Simulation summary

cubic intermetallic LiPtIn2 [#225] was studied in MS2, where its density of states N(E) averaged over approximately EF ± 0.2 eV equals 0.229 states/eV per atom and its avg. Fermi velocity vF equals 11.76 10⁵ m/s.
tetragonal ScTaO4 (scandium tantalum oxide) [#109] was studied in HSE06, where its ΔEf equals -3.35 eV/atom.
Within PET-OMAD-S (machine-learned potential), tetragonal intermetallic HfNbMo2 [#123] is found to have a bulk elastic modulus of 165 GPa.
two-layer pseudowollastonite (CaSiO3) [C2/c] (-1% biaxial strain in the (001) plane) was studied in PBEsol, where its V/N equals 13.0 Å3/atom. In the lab, unstrained CaSiO3 (C2/c) shows a volume of 13.27 Å³/atom (diffraction).
Within MN15-L, Al3GaP2AsSb [Pmm2] is found to have an effective mass of electrons of 0.29 m₀.
tetragonal intermetallic Pt2CdZn [#123] was studied in r2SCAN, where its V/N equals 15.5 Å3/atom. In experiments on it, the volume is 15.22 Å³/atom (diffraction).
Within rMS-RPBEl, hexagonal intermetallic MoAu3 [#194] is found to have a V/N of 16.8 Å3/atom.
IrOCl [P3m1] was studied in vdW-DF-C09 (remark: doubtful: it relaxed to a cell whose proportions differ from the given one's by over 8%), where its maximum phonon frequency at Γ (simulation cell) equals 482.2 1/cm.